Crystal & Space group & Theory & B$_{0}$ [GPa] & measured \\
\hline
Ti4AgIn & Cmmm & r²SCAN & 109 & - \\
gamma-In$_{2}$Se$_{3}$ & P6$_{1}$ & r²SCAN & 24 & bulk modulus = 28.2 GPa (powder, synchrotron X-ray diffraction to 3 GPa) \\
alpha-As$_{2}$Te$_{3}$ & C2/m & r2SCAN+rVV10 & 26 & bulk modulus = 24 GPa (powder, high-pressure X-ray diffraction) \\
InSiS$_{3}$ & P1 & r2SCAN+rVV10 & 28 & - \\
ZrPt$_{2}$Cu & P4/mmm & r²SCAN & 203 & - \\
SrLa2Ga6 & P6/mmm & r²SCAN & 64 & - \\
Ni$_{7}$PdSn$_{8}$ & P$\bar{1}$ & r²SCAN & 124 & - \\
ordered Mg$_{0.25}$Cd$_{0.25}$Zn$_{0.5}$Te & I$\bar{4}$ & r2SCAN+rVV10 & 46 & - \\